First-principles data

Compound; Symmetry; Case; Functional; Remark; Result; observed
K2PtC2; P-3m1; -; TPSS; -; volume per atom 24.6 Å³ per atom; -
ordered Sn0.5Ge0.25Si0.25O2; Pm; -0.75% (001) biaxial strain; DFT-PBEsol; -; volume per atom 10.3 Å³ per atom; -
NiMoAl10; P312; -0.5% (0001) biaxial strain; rSCAN; -; DOS near EF (about ±0.4 eV) 0.473 states/eV per atom; -
PbSnCdSe3; I4mm; at 2 GPa; DFT-PBEsol; doubtful; DOS near EF (about ±0.2 eV) 0.078 states/eV per atom; -
Fe2Ga; Cmmm; -; BLYP; -; "DOS near EF (about ±0.4 eV) 0.855 states/eV per atom; maximum local spin moment 1.971 μ_B"; -
AlBN2; P-4m2; -2.4% biaxial strain in the (001) plane; DFT (r2SCAN); -; "hole effective mass mh* harmonically averaged over directions 0.837 m_e; total energy per atom referenced to zero strain 16.33 meV per atom; average in-plane stress (σxx + σyy)/2 (tensile > 0) -13.62 GPa"; -
Ga2AlSb3; P6_3mc; -; PBE+D3(BJ); -; volume per atom 29.2 Å³ per atom; -
HFeS2; Cmcm; at 9 GPa; DFT-PBEsol; doubtful; "a-axis length 3.232 Å; cell length b 14.41 Å; c-axis length 4.280 Å; calculated density 4.030 g/cc; mean NN distance 1.873 Å; shortest center-to-vertex distance in the H coordination polyhedron 1.585 Å"; -
GaPO4; Pnma; -; PBE0@PBE; -; calculated minimum direct band gap 6.637 eV; GaPO4 (P3121): band gap = 7.1 eV
Ga3PAs2; Cm; Cm ordered phase; DFT-PBEsol; -; calculated band-gap energy 0.82 eV; -
2H-ScCuO2; -; -1.2% (10-10) biaxial strain; DFT-PBEsol; -; volume per atom 12.4 Å³ per atom; unstrained ScCuO2 (P63/mmc): volume = 12.78 Å³/atom (11 K, diffraction)
fluorite-type PtGa2; Fm-3m; -; DFT (r2SCAN); -; "DOS near EF (about ±0.2 eV) 0.355 states/eV per atom; mean magnitude of the group velocity on the Fermi surface 11.32 10⁵ m/s"; -
cubic BAs; F-43m; -; DFT (r2SCAN); -; "shear modulus (VRH average) 137.4 GPa; Young's modulus (Voigt–Reuss–Hill average) 312.4 GPa; second-order elastic constant C11 291.7 GPa; second-order elastic constant C12 68.85 GPa; second-order elastic constant C44 158.2 GPa"; shear modulus = 128 GPa (zinc blende, single crystal, from measured elastic constants), Young's modulus = 388 GPa (cubic, single crystal), C11 = 285 GPa (cubic, single crystal, 298 K), C12 = 79.5 GPa (cubic, single crystal, 298 K), C44 = 173 GPa (single crystal, 295 K, picosecond interferometry)
Sr3Ir2O7; I4/mmm; -; MACE-MPA-0 (machine-learned potential); -; volume per atom 13.7 Å³ per atom; -
Yb3SnO; Pm-3m; -; r2SCAN+rVV10; -; volume per atom 21.2 Å³ per atom; volume = 22.63 Å³/atom (diffraction)
2H-Si0.5Ge0.5; -; +2.4% (10-10) biaxial strain; DFT-PBE; -; frequency of the lowest Γ-point optical mode (negative values denote imaginary frequencies) 75.91 cm⁻¹; -
Mg3PAs; Cmme; -2.4% uniaxial strain along [001]; hybrid DFT (HSE06); -; calculated band-gap energy 1.22 eV; -
TaSSe; P6_3mc; pressurized to 1 GPa; r2SCAN+D3(BJ); -; "a-axis length 3.374 Å; c-axis length 12.44 Å; calculated density 7.906 g/cc; mean NN distance 2.504 Å"; -
CaTe; P6_3/mmc; -; DFT-PBEsol; -; volume per atom 38.5 Å³ per atom; CaTe (Fm-3m): volume = 31.93 Å³/atom (diffraction)
Ga5AlAs6; Cm; -0.8% uniaxial strain along [001]; DFT-PBEsol; -; "a-axis length 20.87 Å; cell length b 4.039 Å; c-axis length 6.907 Å; calculated density 4.980 g/cc; mean NN distance 2.455 Å; shortest center-to-vertex distance in the As coordination polyhedron 2.452 Å"; -
Y4PSe3; Pm-3m; lattice parameters set to Y4PS3 values; DFT (r2SCAN); doubtful; DOS near EF (about ±0.2 eV) 0.343 states/eV per atom; -
ordered HgSe0.25Te0.5S0.25; Aem2; -; DFT-PBEsol; -; first-shell Te bond distance (max.) 2.819 Å; -
ordered Hf0.25Zr0.75O2; P-4m2; +1.5% (001) biaxial strain; DFT-PBEsol; -; volume per atom 11.3 Å³ per atom; -
Si6GeSn5; P3m1; -3% (0001) biaxial strain, out-of-plane dimension fixed; WC; -; calculated band-gap energy 0.00 eV; -